With DFT-PBE, we obtain for CaPbHf$_2$O$_6$ (P4/mmm) a mean atomic volume of 14.0 Å³ per atom.
With PET-OMAD-S (machine-learned potential), we obtain for ordered SnS$_{0.2}$Se$_{0.8}$ (R$\bar{3}$m) ((0001) biaxial strain, ε = +1%) a mean atomic volume of 25.9 Å³ per atom.
Calculations on HfZr2Nb2N5 (Immm) (+2% biaxial strain in the (001) plane) with DFT-PBEsol yield a mean atomic volume of 11.4 Å³ per atom.
Calculations on ordered Zn$_{0.5}$Hg$_{0.5}$S (P$\bar{4}$m2) (+1.5% axial strain in the [100] direction) with DFT-PBEsol yield a mean atomic volume of 22.2 Å³ per atom.
Experiment gives Sr3Ti2O7 (I4/mmm) a volume of 12.92 Å³/atom (diffraction). Calculations on Ruddlesden–Popper Sr3Ti2O7 (I4/mmm) with DFT-PBE yield a mean atomic volume of 13.2 Å³ per atom.
Calculations on ordered Si$_{0.5}$Ge$_{0.375}$Sn$_{0.125}$ (Pm) ((100) biaxial strain, ε = -0.75%) with PET-MAD-S 1.6 (machine-learned potential) yield a mean atomic volume of 22.4 Å³ per atom.
Calculations on ordered Mg$_{0.25}$Zn$_{0.75}$O (Cm) ((001) biaxial strain, ε = +3%) with PW91 yield a mean atomic volume of 12.7 Å³ per atom.
Calculations on HfZrTiSe$_6$ (P3m1) with MACE-MPA-0 (machine-learned potential) yield a mean atomic volume of 21.4 Å³ per atom.
Experimentally, CuSO4 (Pnma) has a volume of 11.36 Å³/atom (diffraction). Calculations on chalcocyanite (CuSO$_4$) with DFT-PBEsol yield a mean atomic volume of 11.3 Å³ per atom.
With MEAM (force field), we obtain for Co$_3$Cu$_2$ (Immm) a mean atomic volume of 11.6 Å³ per atom.
With DFT (LDA), we obtain for WMo$_2$VS$_8$ (Pmm2) a mean atomic volume of 16.6 Å³ per atom.
Calculations on NbWSe$_4$ (P$\bar{6}$m2) ((0001) biaxial strain, ε = +2.4%) with rev-vdW-DF2 yield a mean atomic volume of 22.6 Å³ per atom.
Calculations on Al$_5$InN$_6$ (P2/m) with DFT-PBEsol yield a mean atomic volume of 9.0 Å³ per atom.
Experimentally, GaAs (F-43m) has a volume of 22.59 Å³/atom (diffraction). With DFT (LDA), we obtain for WZ GaAs a mean atomic volume of 22.3 Å³ per atom.
With optB86b-vdW, we obtain for BaInP (I4$_1$md) (under 1.5 GPa pressure) a mean atomic volume of 28.9 Å³ per atom.
Calculations on Zn2Hg2SeTe3 (Pmm2) with SevenNet-0 (machine-learned potential) yield a mean atomic volume of 31.5 Å³ per atom.